First-principles data

HSE06 hybrid DFT run on ordered In0.4Al0.6N [R-3m], external pressure of 5 GPa finished: calculated smallest direct gap = 3.829 eV
HSE06 hybrid DFT run on Zn2GeSiP4 [I-4] finished: calculated smallest direct gap = 2.094 eV
HISS run on Ga3BNAs3 [Pmm2] finished: calculated smallest direct gap = 0.551 eV, hole mass (harmonic mean over directions) = 0.193 m_e
rSCAN run on Al4N3P [Pm] finished: calculated smallest direct gap = 1.063 eV
RS-DDH run on LiSiNO [Pmmn], lattice fixed to that of LiTiNO finished: calculated smallest direct gap = 4.870 eV
M06-SX run on Mg2NiN2 [C2/m] (remark: doubtful) finished: calculated smallest direct gap = 1.070 eV
GGA-PBEsol run on ordered Ga0.75Al0.25N [P3m1], -1.2% equibiaxial strain in (0001) finished: calculated smallest direct gap = 2.360 eV; vs expt.: Ga0.75Al0.25N (alloy, P63mc): band gap = 3.95 eV (film, 106 nm, 300 K, spectroscopic ellipsometry)
DD-r²SCANH run on CsRb2InBr4 [P2/m], +3.6% uniaxial strain along [010], other dimensions held finished: calculated smallest direct gap = 5.570 eV
HSE06 hybrid DFT run on LiAgO [F-43m] finished: calculated smallest direct gap = 0.176 eV
GGA-PBEsol run on LaLi5F8 [I-4m2] finished: calculated smallest direct gap = 6.994 eV
vdW-DF run on CaF2 [Fm-3m], [001]–[110] shear strain: +2.25% finished: calculated smallest direct gap = 7.314 eV; vs expt.: unstrained CaF2 (Fm-3m): smallest direct gap = 12.1 eV (far-UV reflectance)
GW (G0W0@r²SCAN) run on BaScSiF [P4/nmm], +1.5% equibiaxial strain in (100) finished: calculated smallest direct gap = 1.718 eV
HSE06 hybrid DFT run on TlScF6 [R-3], +1.2% uniaxial strain along [0001] finished: calculated smallest direct gap = 6.282 eV
HSE12 run on GaAl3N3P [Cm] finished: calculated smallest direct gap = 1.017 eV
HSE06 hybrid DFT run on SrLa2S2F4 [I4/mmm], -1% equibiaxial strain in (001) finished: calculated smallest direct gap = 2.644 eV, energy relative to the unstrained cell = 1.779 meV/atom, mean in-plane stress, positive in tension = -1.596 GPa
HSE06 hybrid DFT run on Al3AsSb2 [P3m1] finished: calculated smallest direct gap = 1.076 eV
HSE06 hybrid DFT run on ordered Ga0.8Al0.2P0.8Sb0.2 [Imm2], -3% equibiaxial strain in (001) finished: calculated smallest direct gap = 1.339 eV, energy relative to the unstrained cell = 17.58 meV/atom, mean in-plane stress, positive in tension = -4.438 GPa
evGW0@r²SCAN run on AgBO2 [Cc] finished: calculated smallest direct gap = 3.584 eV
mBJ run on ZrSi2C3 [Imm2], uniaxial [010] strain of -3% finished: calculated smallest direct gap = 1.325 eV
HSE06 hybrid DFT run on Al2B3N5 [R3m], -0.75% equibiaxial strain in (0001) finished: calculated smallest direct gap = 5.063 eV
B3PW91 run on BaVSbO6 [P312] finished: calculated smallest direct gap = 3.397 eV
HISS run on SrCa5O6 [C2/m], -1% equibiaxial strain in (001) finished: calculated smallest direct gap = 6.328 eV
r²SCAN0 run on ScRhS [F-43m] finished: calculated smallest direct gap = 1.214 eV
PBEsol+SOC run on Sr2Zn3O5 [Immm] finished: calculated smallest direct gap = 1.175 eV
HSE06 hybrid DFT run on BePbZn2S4 [I-42m], on the lattice of BeHgZn2S4 finished: calculated smallest direct gap = 2.384 eV
DD-r²SCANH run on Mg2C [Fm-3m], -1.5% biaxial strain in the (001) plane finished: calculated smallest direct gap = 2.820 eV
GGA-PBEsol run on Na2CuSbS4 [I-42m] finished: calculated smallest direct gap = 0.615 eV
HSE06 hybrid DFT run on Be3ZnS2Se2 [R3m] finished: calculated smallest direct gap = 3.842 eV
GGA-PBEsol run on AgReO4 [I-4] finished: calculated smallest direct gap = 2.870 eV
GGA-PBEsol run on K2CdSnO4 [I-4] finished: calculated smallest direct gap = 1.684 eV
HSE06 hybrid DFT run on Sr2ScO3Cl [P4/nmm] finished: calculated smallest direct gap = 5.795 eV
vdW-DF-cx run on CdHg2Zn3S6 [P3m1] finished: calculated smallest direct gap = 0.416 eV